Calculated properties

Q: What does r²SCAN+rVV10 give for PtSeTe in P3m1?
A: The elastic constant C13 is 35.74 GPa, the elastic constant C33 is 44.24 GPa, the elastic constant C44 is 31.04 GPa, the Poisson's ratio (Hill average) is 0.253, the longitudinal speed of sound in a polycrystal is 3.251 km/s and the transverse speed of sound in a polycrystal is 1.870 km/s.

Task: estimate the PBEsol result for LiBiO3 in R3c.
Answer: elastic constant C13 62.54 GPa, elastic constant C33 173.5 GPa, elastic constant C44 79.96 GPa, Poisson's ratio (Hill average) 0.221, longitudinal speed of sound in a polycrystal 4.967 km/s and transverse speed of sound in a polycrystal 2.973 km/s

Q: What does PBEsol give for ScInN2 in R-3m?
A: The elastic constant C13 is 102.2 GPa, the elastic constant C33 is 358.8 GPa and the elastic constant C44 is 85.81 GPa.

Q: What does vdW-DF-C09 give for Ge₃C in P3m1?
A: The elastic constant C13 is 42.91 GPa, the elastic constant C33 is 218.0 GPa, the elastic constant C44 is 48.38 GPa, the Poisson's ratio (Hill average) is 0.264, the Vickers hardness (empirical estimate) is 7.242 GPa and the longitudinal speed of sound in a polycrystal is 5.247 km/s.

Q: What does PBE give for γ-AlTi?
A: The elastic constant C13 is 84.01 GPa, the elastic constant C33 is 170.5 GPa and the elastic constant C44 is 112.2 GPa.

Task: estimate the PBE result for CaPbF4 in R-3m.
Answer: elastic constant C13 56.77 GPa, elastic constant C33 108.2 GPa, elastic constant C44 33.04 GPa, Poisson's ratio (Hill average) 0.341, longitudinal speed of sound in a polycrystal 4.338 km/s and transverse speed of sound in a polycrystal 2.133 km/s

Q: What does PBEsol give for ZnCdS₂ in P3m1?
A: The elastic constant C13 is 47.01 GPa, the elastic constant C33 is 127.2 GPa, the elastic constant C44 is 19.91 GPa, the Poisson's ratio (Hill average) is 0.345, the longitudinal speed of sound in a polycrystal is 4.635 km/s and the transverse speed of sound in a polycrystal is 2.255 km/s.

Task: estimate the PBE result for AlYN₂ in R-3m.
Answer: elastic constant C13 86.54 GPa, elastic constant C33 403.9 GPa, elastic constant C44 97.55 GPa, Poisson's ratio (Hill average) 0.298, longitudinal speed of sound in a polycrystal 7.644 km/s and transverse speed of sound in a polycrystal 4.101 km/s

In the lab, TaC (Fm-3m) shows a Poisson's ratio of 0.24 (experiment of Brown et al. 1966).
Task: estimate the PBEsol result for WC-type TaC in P-6m2.
Answer: elastic constant C13 148.9 GPa, elastic constant C33 786.0 GPa, elastic constant C44 85.92 GPa, Poisson's ratio (Hill average) 0.296, longitudinal speed of sound in a polycrystal 5.972 km/s and transverse speed of sound in a polycrystal 3.212 km/s

Task: estimate the r²SCAN+D3(BJ) result for Al₃Ga₂InP₆ in P31m.
Answer: elastic constant C13 41.75 GPa, elastic constant C33 185.3 GPa, elastic constant C44 39.94 GPa, Poisson's ratio (Hill average) 0.265, Vickers hardness (empirical estimate) 7.412 GPa and longitudinal speed of sound in a polycrystal 6.682 km/s

Task: estimate the PBE result for AlIn2P2As in I-4m2.
Answer: elastic constant C13 47.23 GPa, elastic constant C33 90.32 GPa and elastic constant C44 41.65 GPa

Task: estimate the PBE result for Al₂In₄P₃As₃ in P3m1.
Answer: elastic constant C13 30.13 GPa, elastic constant C33 124.7 GPa, elastic constant C44 25.99 GPa, Poisson's ratio (Hill average) 0.275, Vickers hardness (empirical estimate) 4.755 GPa and longitudinal speed of sound in a polycrystal 4.785 km/s

Q: What does PBEsol give for PbAlBa in P-6m2?
A: The elastic constant C13 is 17.85 GPa, the elastic constant C33 is 49.28 GPa, the elastic constant C44 is 26.86 GPa, the Poisson's ratio (Hill average) is 0.221, the longitudinal speed of sound in a polycrystal is 3.263 km/s and the transverse speed of sound in a polycrystal is 1.952 km/s.

Q: What does PBEsol give for MoAs in I4₁md?
A: The elastic constant C13 is 152.1 GPa, the elastic constant C33 is 260.0 GPa and the elastic constant C44 is 83.53 GPa.

Task: estimate the PBE result for CuSnPF in P4/mmm.
Answer: elastic constant C13 35.36 GPa, elastic constant C33 285.0 GPa, elastic constant C44 20.80 GPa, Poisson's ratio (Hill average) 0.281, longitudinal speed of sound in a polycrystal 4.551 km/s and transverse speed of sound in a polycrystal 2.513 km/s

Task: estimate the PBE+D4 result for Al₄TeSe₂S in P3m1.
Answer: elastic constant C13 11.45 GPa, elastic constant C33 41.34 GPa, elastic constant C44 9.68 GPa and Poisson's ratio (Hill average) 0.252

Q: What does r²SCAN+D3(BJ) give for Ga₂TeSe in R3m?
A: The elastic constant C13 is 9.52 GPa, the elastic constant C33 is 29.56 GPa, the elastic constant C44 is 9.53 GPa and the Poisson's ratio (Hill average) is 0.231.

Q: What does rev-vdW-DF2 give for MoSeTe in P63mc?
A: The elastic constant C13 is 12.55 GPa, the elastic constant C33 is 49.96 GPa, the elastic constant C44 is 15.08 GPa and the Poisson's ratio (Hill average) is 0.227.

Q: What does PBE+D3(BJ) give for Mg2Cl3Br in P3m1?
A: The elastic constant C13 is 7.11 GPa, the elastic constant C33 is 23.08 GPa and the elastic constant C44 is 5.30 GPa.

Task: estimate the PBE result for NbCu in P4/mmm.
Answer: elastic constant C13 129.0 GPa, elastic constant C33 226.6 GPa, elastic constant C44 102.1 GPa, Poisson's ratio (Hill average) 0.352, longitudinal speed of sound in a polycrystal 5.207 km/s and transverse speed of sound in a polycrystal 2.490 km/s

Task: estimate the RPBE result for beta1-ZnPd.
Answer: elastic constant C13 113.3 GPa, elastic constant C33 147.9 GPa, elastic constant C44 70.22 GPa, Poisson's ratio (Hill average) 0.335, longitudinal speed of sound in a polycrystal 4.450 km/s and transverse speed of sound in a polycrystal 2.215 km/s

Q: What does PBEsol+D3(BJ)+SOC give for Al2AsSb in P-4m2?
A: The elastic constant C13 is 50.75 GPa, the elastic constant C33 is 95.19 GPa, the elastic constant C44 is 43.17 GPa, the Poisson's ratio (Hill average) is 0.282, the Vickers hardness (empirical estimate) is 5.067 GPa and the longitudinal speed of sound in a polycrystal is 5.170 km/s.

Task: estimate the PBE result for NaPb in P4/mmm.
Answer: elastic constant C13 14.33 GPa, elastic constant C33 32.28 GPa, elastic constant C44 11.55 GPa, Poisson's ratio (Hill average) 0.275, longitudinal speed of sound in a polycrystal 2.396 km/s and transverse speed of sound in a polycrystal 1.335 km/s

Task: estimate the PBEsol result for AlInSc₂O₆ in R3.
Answer: elastic constant C13 119.7 GPa, elastic constant C33 266.4 GPa, elastic constant C44 80.63 GPa, Poisson's ratio (Hill average) 0.312, longitudinal speed of sound in a polycrystal 7.781 km/s and transverse speed of sound in a polycrystal 4.069 km/s

Q: What does PBE give for WP in P-6m2?
A: The elastic constant C13 is 167.9 GPa, the elastic constant C33 is 514.1 GPa, the elastic constant C44 is 170.7 GPa, the Poisson's ratio (Hill average) is 0.253, the longitudinal speed of sound in a polycrystal is 5.919 km/s and the transverse speed of sound in a polycrystal is 3.402 km/s.

Task: estimate the SCAN result for Ba₃S₂Se in P-6m2.
Answer: elastic constant C13 26.78 GPa, elastic constant C33 84.82 GPa, elastic constant C44 25.38 GPa, Poisson's ratio (Hill average) 0.280, longitudinal speed of sound in a polycrystal 4.016 km/s and transverse speed of sound in a polycrystal 2.219 km/s

Q: What does LDA give for ZrMoN₂ in P-6m2?
A: The elastic constant C13 is 241.9 GPa, the elastic constant C33 is 459.3 GPa, the elastic constant C44 is 153.9 GPa, the Poisson's ratio (Hill average) is 0.308, the longitudinal speed of sound in a polycrystal is 7.733 km/s and the transverse speed of sound in a polycrystal is 4.075 km/s.

Q: What does PBEsol give for Al₂RuCo in P4/mmm?
A: The elastic constant C13 is 143.7 GPa, the elastic constant C33 is 341.3 GPa, the elastic constant C44 is 134.2 GPa, the Poisson's ratio (Hill average) is 0.257, the longitudinal speed of sound in a polycrystal is 7.062 km/s and the transverse speed of sound in a polycrystal is 4.038 km/s.

Q: What does r2SCAN give for LiNa₄H₅ in I4/mmm?
A: The elastic constant C13 is 12.61 GPa, the elastic constant C33 is 52.03 GPa and the elastic constant C44 is 26.20 GPa.

Q: What does PBEsol give for CsRbI2 in P-3m1?
A: The elastic constant C13 is 7.85 GPa, the elastic constant C33 is 19.26 GPa and the elastic constant C44 is 7.64 GPa.

Task: estimate the optB88-vdW result for GaInS₂ in R3m.
Answer: elastic constant C13 12.81 GPa, elastic constant C33 37.24 GPa and elastic constant C44 10.22 GPa

Task: estimate the PBEsol result for Zn₄SeTe₃ in P3m1.
Answer: elastic constant C13 29.40 GPa, elastic constant C33 105.7 GPa, elastic constant C44 20.01 GPa, Poisson's ratio (Hill average) 0.300, longitudinal speed of sound in a polycrystal 3.881 km/s and transverse speed of sound in a polycrystal 2.073 km/s